Calculated properties

TaSi3C4 [P3m1, No. 156], +1.6% uniaxial deformation along [0001] | GFN1-xTB (tight binding) | mean atomic volume: 12 Å³ per atom
Pt2Ni4Si3 [Amm2, No. 38], +1% [010] uniaxial strain, lateral dimensions fixed | PBE | mean nearest-neighbour (NN) spacing: 2.345 Å | shortest bond length from Pt to its first coordination sphere: 2.355 Å | maximum distance from Pt to its first-shell neighbors: 2.443 Å
Hg5Se2Te3 [R3m] | PBE | E_f: -0.2 eV/atom
cubic TaAgO3 | r2SCAN | mean atomic volume: 12 Å³ per atom [experimental value: TaAgO3 (R3c): volume = 12.10 Å³/atom (diffraction)]
Ge2N2O [Cc] | PBEsol | harmonic average of the effective mass of holes over crystal directions: 1.814 m_0
SnHfO4 [P-4m2, No. 115] | PBE | harmonic average of the effective mass of holes over crystal directions: 1.702 m_0
ordered In0.5Ga0.5N [P3m1, No. 156], ordered, space group P3m1, 50% unlike pairs | PBEsol+D3(BJ) (remark: doubtful: it includes the strain energy of another functional's geometry) | energy difference ΔE with respect to the P3m1 arrangement having 25% dissimilar-atom pairs: 0.317 meV per atom
Pt3Ru5 [Pmm2, No. 25], +1% uniaxial deformation along [100] | PBE | maximum distance from Pt to its first-shell neighbors: 2.878 Å | mean transverse strain ε_trans: -0.288 %
Al2Ga4P3As3 [Cm, No. 8] | PBEsol | harmonic average of the effective mass of holes over crystal directions: 0.223 m_0
ordered W0.5Mo0.5S2, atomically thin sheet | PBE (remark: doubtful) | harmonic average of the effective mass of holes over crystal directions: 2.414 m_0
BaSr2Hf3O9 [Cmmm], on the lattice of BaSr2Ti3O9 | WC (remark: doubtful) | harmonic average of the effective mass of holes over crystal directions: 0.556 m_0
xenotime YPO4 [I41/amd], +6.75% shear strain between [100] and [001] | r2SCAN | E_strain: 13.09 meV per atom | shear component of the stress tensor: 5.161 GPa
Cd3Mn [P4/mmm, No. 123] | vdW-DF2 | D(E) averaged from about 0.4 eV below to about 0.4 eV above EF: 0.527 states/eV per atom | largest atomic spin magnetic moment: 3.859 μ_B
pyrite-type IrO2 | PBEsol | E_f: -0.8 eV/atom [experimental value: IrO2 (P42/mnm): formation enthalpy = -241.5 kJ/mol (298 K)]
ordered In0.5Ga0.5Se0.5Te0.5 [Fmmm, No. 69], +0.75% uniaxial deformation along [010] | PET-OMAD-S (machine-learned potential) | mean atomic volume: 27 Å³ per atom
AlYScN3 [P3m1, No. 156] | PBE | conduction-band effective mass: 0.29 m_0
D03 AlCu3, fixed Ni3Al cell | LDA | computed energy band gap: 0.0 eV
Ba3SiS [P3m1, No. 156], 2 GPa | r2SCAN | mean atomic volume: 35 Å³ per atom
half-Heusler MgAuSn [F-43m] | PW91 | D(E) averaged from about 0.2 eV below to about 0.2 eV above EF: 0.353 states/eV per atom | average vF: 9.651 10⁵ m/s
HfGe2Si3N8 [Pm] | PBEsol | a: 7.826 Å | b-axis length: 3.045 Å | c-axis lattice parameter: 7.835 Å | density: 5.153 g/cm3 | mean nearest-neighbour (NN) spacing: 1.779 Å | β (conventional cell): 116.2 degrees
BiAuH4 [Cmmm, No. 65], 6 GPa | LDA | mean atomic volume: 11 Å³ per atom
ordered SrHf0.5Ti0.5O3 [P4/mmm, No. 123], 10 GPa | PBEsol | a: 3.948 Å | c-axis lattice parameter: 7.831 Å | density: 6.769 g/cm3 | mean nearest-neighbour (NN) spacing: 2.096 Å | shortest bond length from Ti to its first coordination sphere: 1.884 Å | maximum distance from Ti to its first-shell neighbors: 1.974 Å
fluorite-type Al2Cu [Fm-3m] | PBEsol | a: 5.729 Å | density: 4.150 g/cm3 | mean nearest-neighbour (NN) spacing: 2.481 Å | shortest bond length from Cu to its first coordination sphere: 2.481 Å | maximum distance from Cu to its first-shell neighbors: 2.481 Å [experimental value: Al2Cu (θ, I4/mcm): density = 4.36 g/cm³]
tau-Ni21B6Sn2 | PBE | mean atomic volume: 10 Å³ per atom